{"formula": "TiSiC2", "sg": "P63mc, no. 186", "case": "with the lattice vectors of HfSiC2", "xc": "LDA", "remark": "doubtful", "hole mass (harmonic mean over directions) [m_e]": 1.696}
{"formula": "scandium iron antimonide (ScFeSb)", "sg": "P63mc, no. 186", "case": "antiferromagnetic order between adjacent (11-20) planes", "xc": "SOGGA", "volume [Å³/atom]": 18}
{"formula": "Mn-Ir-Al compound MnIr3Al2", "sg": "P-3m1, no. 164", "case": "at 15 gigapascals", "xc": "PBEsol", "change in volume [%]": -5.148}
{"formula": "Sn7S6Se", "sg": "R-3", "case": "+1.5% biaxial strain in the (11-20) plane", "xc": "HSE06", "computed band gap [eV]": 0.0}
{"formula": "Pd-Au-Cu-Sn compound Pd6AuCu2Sn3", "sg": "Pmmm, no. 47", "case": "-2.25% (010) biaxial strain, out-of-plane dimension fixed", "xc": "HSE06", "density of states within about 0.4 eV of the Fermi level [states/eV per atom]": 0.351, "energy relative to the unstrained cell [meV/atom]": 17.34, "mean in-plane stress, positive in tension [GPa]": -8.200}
{"formula": "Y-Cu-In compound Y2Cu2In", "sg": "P4/mbm, no. 127", "case": "uniaxial strain ε = +0.8% along [110]", "xc": "SG4", "density of states within about 0.2 eV of the Fermi level [states/eV per atom]": 0.781, "energy relative to the unstrained cell [meV/atom]": 0.332, "uniaxial stress, positive in tension [GPa]": 0.664}
{"formula": "thorium disulfide", "sg": "P4/nmm, no. 129", "xc": "HSE06", "volume [Å³/atom]": 23, "experimental value": "ThS2 (Pnma): volume 22.29 Å³/atom (diffraction)"}
{"formula": "CuS2C2O6F6", "sg": "P-1, no. 2", "xc": "HLE16", "largest spin moment on one atom [μB]": 0.565}